Calculated properties

Crystal	Symmetry	System	Functional	Remark	Result	observed
RbFeTlF6	Imma	-	PBE+U	-	largest spin moment on one atom 4.400 μB	-
TiNb3Co4	P4/mmm	-1% isotropic strain within the (001) plane	DFT (PBE)	-	calculated band gap 0.00 eV	-
cubic SrTiO3	Pm-3m	+0.8% biaxial strain in the (110) plane	DFT (PBEsol)	without LO-TO splitting	highest zone-center phonon 530 cm-1	unstrained SrTiO3 (cubic perovskite, Pm-3m): highest zone-centre phonon = 546 cm⁻¹ (earlier experimental reports)
SiSn	P-6m2	-	DFT-LDA	-	volume 25.8 Å³/atom	-
NbTe2	-	sheet	DFT (PBE)	-	work function 5.02 eV	-
HfZrSn2Se8	-	free-standing 2D crystal, isotropic in-plane strain of +1.5%	DFT (PBEsol)	-	mean distance to the nearest neighbour 2.689 Å; height between the outermost atoms 3.146 Å; shortest distance from Se to its first shell of neighbours 2.669 Å; longest distance from Se to its first shell of neighbours 2.794 Å	-
In2HfZrSi2	P-3m1	-	SevenNet-l3i5 (machine-learned potential)	-	lowest optical phonon at the zone centre (negative if imaginary) -77.76 cm⁻¹	-
Sn2ScTaO6	P4/mmm	-	DFT-LDA	without LO-TO splitting	highest zone-center phonon 789 cm-1	-
magnesium silicide (Mg2Si)	Fm-3m	-	PBE+D3(BJ)	-	lowest optical phonon at the zone centre (negative if imaginary) 269.6 cm⁻¹	-
Sn3SiO8	R-3	+0.8% biaxial strain in the (0001) plane	DFT (PBEsol)	-	lattice constant a 6.963 Å; lattice constant c 8.782 Å; density 6.920 g/cm³; mean distance to the nearest neighbour 1.916 Å; shortest distance from Sn to its first shell of neighbours 2.021 Å; longest distance from Sn to its first shell of neighbours 2.175 Å	-
Cu3TaSe4	P-43m	-	PET-OMAD-S+D3(BJ) (machine-learned potential)	-	volume 20.4 Å³/atom	-
WGeSi	I4mm	+2% isotropic strain within the (001) plane	DFT (PBE)	-	lattice constant a 3.353 Å; lattice constant c 8.021 Å; density 10.48 g/cm³; mean distance to the nearest neighbour 2.636 Å; shortest distance from Ge to its first shell of neighbours 2.623 Å; longest distance from Ge to its first shell of neighbours 2.747 Å	-
yttrium orthoaluminate (YAlO3)	R32	uniaxial [0001] strain of -3%	DFT (PBE)	-	electron effective mass 0.51 m_e	-
BiSbSeTe2	R3m	uniaxial [0001] strain of -1.2%	PET-MAD-S 1.6+D3(BJ) (machine-learned potential)	-	volume 31.5 Å³/atom	-
Sn5Ge3	Cm	Cm ordered phase, 75% dissimilar pairs	r2SCAN+D3(BJ)	doubtful: it includes the strain energy of another functional's geometry	formation energy 0.06 eV/atom	-
Zn5SSe2Te2	Imm2	uniaxial [100] strain of -0.8%	DFT (PBEsol)	-	volume 23.8 Å³/atom	-